Superconducting temperature, by material and method

Mo2C (Pbcn)
- calculated, r²SCAN, by Allen and Dynes formula: 7.2 K
- calculated, anisotropic Eliashberg theory in r²SCAN: 7.1 K
- calculated, r²SCAN: 6.3 K
- calculated, r²SCAN, by McMillan's formula: 6.9 K
- calculated, isotropic Eliashberg theory in r²SCAN: 6.3 K
- expt.: 4 K (orthorhombic)
- expt.: 3.2 K (by magnetisation measurements, on a powder)

ThRhSi3 (I4mm)
- calculated, PBEsol with spin–orbit coupling: 0.17 K
- calculated, r²SCAN, by Allen and Dynes formula: 0.78 K
- calculated, anisotropic Eliashberg theory in PBEsol: 0.3 K
- calculated, r²SCAN: 0.63 K
- calculated, isotropic Eliashberg theory in PBEsol: 0.3 K
- calculated, PBEsol with spin–orbit coupling, by McMillan's formula: 0.21 K
- calculated, r²SCAN, by McMillan's formula: 0.76 K
- calculated, PBEsol with spin–orbit coupling, by Allen and Dynes formula: 0.21 K
- expt.: 1.76 K (tI10)

La7Ni3 (P63mc)
- calculated, r²SCAN: 5.6 K
- calculated, r²SCAN, by McMillan's formula: 5.5 K
- calculated, r²SCAN, by Allen and Dynes formula: 5.9 K
- expt.: 2.4 K (single crystal, resistivity and specific heat)
- expt.: 2.3 K (by magnetisation, on a polycrystal)

Pt (Fm-3m)
- calculated, isotropic Eliashberg theory in r²SCAN: 1.7 K
- calculated, PBEsol with spin–orbit coupling: 0.53 K
- calculated, anisotropic Eliashberg theory in r²SCAN: 2.1 K
- calculated, PBEsol with spin–orbit coupling, by Allen and Dynes formula: 0.61 K
- calculated, r²SCAN, by McMillan's formula: 1.9 K
- calculated, isotropic Eliashberg theory in PBEsol: 0.7 K
- calculated, PBEsol with spin–orbit coupling, by McMillan's formula: 0.6 K
- calculated, r²SCAN: 1.7 K
- expt.: 0.0019 K (only powdered Pt superconducts)

LaIrSi (P213)
- calculated, r²SCAN: 0 K
- calculated, PBEsol with spin–orbit coupling, by McMillan's formula: 0.15 K
- calculated, PBEsol with spin–orbit coupling: 0.13 K
- calculated, PBEsol with spin–orbit coupling, by Allen and Dynes formula: 0.15 K
- calculated, Eliashberg theory (on r²SCAN's linear response, with PBEsol's spin-orbit correction), by isotropic Eliashberg theory: 0 K
- expt.: 2.3 K (LaIrSi (ZrOS) type)

B2 AuZn (Pm-3m)
- calculated, r²SCAN, by McMillan's formula: 1.6 K
- calculated, r²SCAN, by Allen and Dynes formula: 1.7 K
- calculated, r²SCAN: 1.4 K
- expt.: 0.4 K (CsCl type)

CaC6 (R-3m)
- calculated, anisotropic Eliashberg theory in PBEsol: 11.7 K
- calculated, r²SCAN, by McMillan's formula: 16 K
- calculated, anisotropic Eliashberg theory in r²SCAN: 14.6 K
- calculated, r²SCAN: 13 K
- calculated, isotropic Eliashberg theory in PBEsol: 10.3 K
- calculated, r²SCAN, by Allen and Dynes formula: 17 K
- calculated, isotropic Eliashberg theory in r²SCAN: 13 K
- expt.: 11.5 K (highest reported value)
- expt.: 11.4 K (rhombohedral, zero field, specific heat)
- expt.: 11.6 K (onset, SQUID magnetometry)

PtTe (R-3m)
- calculated, r²SCAN: 0.22 K
- calculated, isotropic Eliashberg theory in r²SCAN: 0.2 K
- calculated, r²SCAN, by McMillan's formula: 0.27 K
- calculated, anisotropic Eliashberg theory in r²SCAN: 0.2 K
- calculated, PBEsol with spin–orbit coupling, by Allen and Dynes formula: 0.5 K
- calculated, Eliashberg theory (on r²SCAN's linear response, with PBEsol's spin-orbit correction), by isotropic Eliashberg theory: 0.2 K
- calculated, anisotropic Eliashberg theory in PBEsol: 0.4 K
- calculated, isotropic Eliashberg theory in PBEsol: 0.4 K
- expt.: 0.57 K (by resistivity, susceptibility and heat capacity, on single crystals)

FeSi-type PtGa
- calculated, r²SCAN: 0 K
- calculated, anisotropic Eliashberg theory in PBEsol: 0 K
- calculated, PBEsol with spin–orbit coupling: 0 K
- calculated, isotropic Eliashberg theory in PBEsol: 0 K
- expt.: 1.74 K (B20)

Mo3S4 (R-3)
- calculated, r²SCAN, by Allen and Dynes formula: 17 K
- calculated, r²SCAN: 16 K
- calculated, r²SCAN, by McMillan's formula: 16 K
- calculated, isotropic Eliashberg theory in r²SCAN: 16.4 K
- expt.: 1.8 K (PbMo6S8 type)

L12 La3In (Pm-3m)
- calculated, isotropic Eliashberg theory in PBEsol: 10.8 K
- calculated, anisotropic Eliashberg theory in PBEsol: 11 K
- expt.: 10.4 K (Cu3Au type)
- expt.: 10 K

CaAu5 (F-43m)
- calculated, anisotropic Eliashberg theory in PBEsol: 0.2 K
- calculated, PBEsol with spin–orbit coupling: 0.12 K
- calculated, r²SCAN, by McMillan's formula: 0.51 K
- calculated, isotropic Eliashberg theory in PBEsol: 0.2 K
- calculated, PBEsol with spin–orbit coupling, by McMillan's formula: 0.14 K
- calculated, PBEsol with spin–orbit coupling, by Allen and Dynes formula: 0.14 K
- calculated, r²SCAN, by Allen and Dynes formula: 0.52 K
- calculated, r²SCAN: 0.45 K
- expt.: 0.38 K (AuBe5 type)

In5Bi3 (I4/mcm)
- calculated, PBEsol with spin–orbit coupling: 3.7 K
- calculated, PBEsol with spin–orbit coupling, by McMillan's formula: 3.8 K
- calculated, PBEsol with spin–orbit coupling, by Allen and Dynes formula: 4.1 K
- expt.: 4.1 K (on a single crystal)

pyrite-type PtBi2 (Pa-3)
- calculated, isotropic Eliashberg theory in PBEsol: 0 K
- calculated, anisotropic Eliashberg theory in PBEsol: 0 K
- calculated, r²SCAN: 0 K
- calculated, PBEsol with spin–orbit coupling: 0 K
- expt.: 0.15 K (β)

Cr3Si-type Mo3Pt
- calculated, PBEsol with spin–orbit coupling, by Allen and Dynes formula: 9.8 K
- calculated, isotropic Eliashberg theory in PBEsol: 7.7 K
- calculated, anisotropic Eliashberg theory in PBEsol: 9.2 K
- calculated, PBEsol with spin–orbit coupling: 9 K
- calculated, PBEsol with spin–orbit coupling, by McMillan's formula: 9.2 K
- expt.: 8.8 K (A15)
- expt.: 4.56 K (A15)
- expt.: 4.6 K (A15)

Th2Ag (I4/mcm)
- calculated, isotropic Eliashberg theory in PBEsol: 3.1 K
- calculated, anisotropic Eliashberg theory in PBEsol: 3.1 K
- calculated, anisotropic Eliashberg theory in r²SCAN: 3.9 K
- calculated, isotropic Eliashberg theory in r²SCAN: 3.9 K
- expt.: 2.26 K